Q: What does r2SCAN+rVV10 give for In2TiBr6 (P-3)?
A: The density is 4.64 g/cm³ and the cohesive energy is 3.19 eV/atom.

Task: estimate the an independent-particle absorption spectrum (r2SCAN, shifted to HSE06's gap) result for LiBO2 (Pna21) (gap: HSE06, wavelength: 589, thickness: 500).
Answer: Abbe number 108.7

Q: What does r2SCAN+U give for LiMgFeV2O8 (Cm)?
A: The calculated band gap is 2.66 eV.

Measurements on Ca2CuZn2P3 (P63/mmc) find a volume of 19.04 Å³/atom (diffraction).
Task: estimate the r2SCAN+rVV10 result for Ca2CuZn2P3 (P3m1).
Answer: volume 18.6 Å³ per atom